Computed values

Calculations on LaOs$_2$Si$_2$ (I4/mmm) with r²SCAN yield an energy of formation of -0.76 eV per atom.
Calculations on Hf$_2$TaTe$_2$ (I4/mmm) with r2SCAN+rVV10 yield a spin polarisation of the current, negative for the minority spin of 0.0 %, a root-mean-square Fermi velocity of 5.51 10⁵ m/s, a lowest plasma frequency of any direction of 2.05 eV, a resistivity times mean free path of 22.4 10⁻¹⁶ Ω m², a resistivity times mean free path, along the best axis of 17.3 10⁻¹⁶ Ω m² and a resistivity times mean free path, along the worst axis of 56.1 10⁻¹⁶ Ω m².
Calculations on HBO$_2$ (R3) (gap: G0W0) with the Bethe-Salpeter equation (on r2SCAN's bands, from G0W0's gap) yield a calculated photon energy of the first bright exciton (counted from G0W0's gap) of 9.22 eV.
With r²SCAN, we obtain for K$_3$Ag$_3$N$_2$ (R$\bar{3}$m) a volume of 21.5 Å³ per atom.
With r²SCAN, we obtain for AgAlSe$_2$ (P$\bar{4}$m2) a Fröhlich coupling α of the electrons of 0.37, a binding of the electrons' large polaron of 12.4 meV, a Fröhlich coupling α of the holes of 0.87, a binding of the holes' large polaron of 29.5 meV, a mean energy of the longitudinal polar phonons of 34 meV and an electronic permittivity behind the polarons of 6.12.
With r2SCAN+D4, we obtain for beta-BiI a volume of 41.5 Å³ per atom. As measured, it has a volume of 39.78 Å³/atom (diffraction).
With r²SCAN, we obtain for MgHf (P4/nmm) a phonon-limited resistivity at 300 K along the best direction of 13.42 μΩ cm, a ratio of the highest to the lowest resistivity by direction of 2.16, a phonon-limited resistivity at 77 K by Ziman's formula in r2SCAN of 2.79 μΩ cm, a rise of the phonon-limited resistivity with temperature at 300 K in r2SCAN of 0.357 % per K, a Drude lifetime of the electrons at 300 K in r2SCAN of 19.5 fs and a plasma energy in r2SCAN of 3.92 eV.
Calculations on HfTc3B (hafnium technetium boride) (Pm-3m) with r²SCAN yield an energy of formation of -0.20 eV per atom.